Computed values

compound & symmetry & case & theory & remark & result & experimental value \\
\hline
NiAg$_4$ & I4/mmm & - & r2SCAN & - & V/N 15.9 Å³/atom & - \\
Zn$_4$ScAlO$_7$ & P6$_3$/mmc & - & SevenNet-0 (machine-learned potential) & - & formation energy -2.17 eV atom⁻¹ & - \\
Mn$_3$Pt$_4$Ni$_4$ & Immm & under biaxial strain of -0.75% in the (001) plane & PBEsol & not the ground state & V/N 12.6 Å³/atom & - \\
Ne & Im$\bar{3}$m & under biaxial strain of +1% in the (001) plane & HSE06+D3 & doubtful: two programs disagree under rVV10 & crystallographic density D$_x$ 1.849 g cm⁻³; mean distance to the closest neighbouring atom 2.866 Å; min. Ne–1NN distance 2.866 Å; first-shell Ne bond distance (max.) 2.866 Å; perpendicular strain ε$_⊥$ along the (001) normal -2.015 % & unstrained Ne (solid, Fm-3m): density = 1444 kg/m³ (solid) \\
Pd$_5$Ag$_2$Bi & I4/mmm & - & PET-MAD-S 1.6 (machine-learned potential) & - & formation energy -0.17 eV atom⁻¹ & - \\
NiCuAl$_2$ & P4/mmm & under biaxial strain of +2% in the (001) plane & PBEsol & doubtful & mean in-plane stress (negative in compression) 3.477 GPa & - \\
ZrNiAgSi$_2$ & I$\bar{4}$m2 & - & r2SCAN+rVV10 & - & formation energy -0.45 eV atom⁻¹ & - \\
D022 NbAl3 & I4/mmm & +1% biaxial strain in the (110) plane & LDA & - & V/N 15.6 Å³/atom & - \\
Y2PdZnO6 & R-3 & - & PBEsol & - & hole conductivity effective mass (directional harmonic mean) 1.650 m0 & - \\
ordered Ti$_3$Te$_{0.5}$S$_{0.5}$ & Amm2 & Amm2 atomic arrangement with 0% mixed pairs & HISS+SOC & - & DOS near E$_F$ (about ±0.4 eV) 0.461 states/eV per atom & - \\
ZrCu$_2$Sn & P6$_3$/mmc & under biaxial strain of -2.4% in the (0001) plane & PBEsol & - & computed E$_{gap}$ 0.00 eV & - \\
Hf$_6$MnAsP & P$\bar{6}$ & ferromagnetic configuration & PBEsol & doubtful & magnetic moment 0.12 Bohr magnetons per atom & - \\
Mn2Ir2Co2GaSi & P-4m2 & - & HSE06 & - & magnetic moment 1.24 Bohr magnetons per atom & - \\
Se & P3121 & - & LDA & - & V/N 22.9 Å³/atom & volume = 26.10 Å³/atom (diffraction) \\
Rb$_2$K$_2$ZnP$_2$ & R$\bar{3}$m & - & PBEsol & - & lowest zone-center optical phonon frequency (negative if imaginary) 45.77 cm⁻¹ & - \\
AuPF$_6$ & F$\bar{4}$3m & - & SevenNet-0 (machine-learned potential) & - & formation energy -1.91 eV atom⁻¹ & - \\
Nb2O5 & P-1 & at 8 GPa & LDA & - & conduction-band effective mass 1.40 m0 & Nb2O5 (α): electron mass = 4 m_e (oxygen-deficient, n-type, Seebeck effect) \\
Fe$_7$Pt & I4/mmm & - & r2SCAN & - & compression modulus 194 GPa & - \\
MnNiGe & P6$_3$/mmc & - & PBEsol & - & DOS near E$_F$ (about ±0.2 eV) 0.671 states/eV per atom; spin polarisation of the electronic states near the Fermi level -13.20 %; maximum atom-resolved spin moment 2.585 μB; MAE (positive for easy axis) 0.018 meV atom⁻¹; MAE per unit volume (positive for easy-axis anisotropy) 0.236 MJ/m³; orbital part of the moment on the most strongly magnetic element 0.012 μB & - \\
orthorhombic SiSe$_2$ & - & under biaxial strain of -1.5% in the (001) plane & MACE-MPA-0+D3(BJ) (machine-learned potential) & - & E(ε) − E(0) 1.391 meV atom⁻¹; mean in-plane stress (negative in compression) -0.526 GPa & - \\
Pr$_2$O$_2$S & P$\bar{3}$m1 & - & r2SCAN+D4 & - & formation energy -3.57 eV atom⁻¹ & formation enthalpy = -1743 kJ/mol (powder, average of compiled experimental values) \\
IrIn$_4$ & Im$\bar{3}$m & - & HSE06 & - & V/N 24.2 Å³/atom & - \\
CuZrP$_2$ & P4/nmm & - & HSE06 & - & DOS near E$_F$ (about ±0.2 eV) 0.260 states/eV per atom & - \\
BAlPSb & Fmm2 & - & PET-OMat-S (machine-learned potential) & - & VRH shear modulus G 50.04 GPa; E$_{Hill}$ 125.0 GPa; Γ-point frequency of the computational cell's topmost phonon branch 597.6 cm⁻¹; energy relative to the ordered P$\bar{4}$m2 structure -15.05 meV atom⁻¹; Hill-averaged Poisson ratio 0.249; Vickers hardness H$_V$ from an empirical formula 7.556 GPa & - \\
FePt & Pmma & - & EAM (force field) & - & V/N 12.7 Å³/atom & FePt (P4/mmm): volume = 13.70 Å³/atom (diffraction) \\
Zr$_2$TaVGe$_2$ & Immm & - & PBEsol & - & DOS near E$_F$ (about ±0.2 eV) 0.510 states/eV per atom; VRH shear modulus G 82.50 GPa; E$_{Hill}$ 211.4 GPa; Hill-averaged Poisson ratio 0.281; isotropic aggregate V$_P$ 5.492 km/s; transverse elastic wave velocity in the polycrystal 3.030 km/s & - \\
SnSe & I4/mmm & - & RPA@r2SCAN & doubtful: it includes the strain energy of another functional's geometry & formation energy -0.39 eV atom⁻¹ & SnSe (SOL-B): formation enthalpy = -22.6 kcal/mol, or -0.49 eV/atom (298 K) \\
Sc3InAlN5 & R3m & +0.75% biaxial strain in the (10-10) plane & PBEsol & doubtful & conduction-band effective mass 0.45 m0 & - \\
Cr$_3$Fe & Cmcm & under biaxial strain of -0.8% in the (001) plane & MVS & doubtful & magnetic moment 0.67 Bohr magnetons per atom & - \\
InAl$_5$As$_4$Sb$_2$ & P3m1 & - & SCAN & doubtful: it includes the strain energy of another functional's geometry & formation energy -0.38 eV atom⁻¹ & - \\
Cs$_2$NiRhS$_4$ & P2/c & ε_[010] = -3%, uniaxial & HSE06 & - & maximum atom-resolved spin moment 1.241 μB; E(ε) − E(0) 6.953 meV atom⁻¹; longitudinal stress in uniaxial tension (+) or compression (−) -3.345 GPa & - \\
Mg$_4$Zn$_2$Se$_5$Te & P3m1 & - & r2SCAN & - & V/N 26.1 Å³/atom & - \\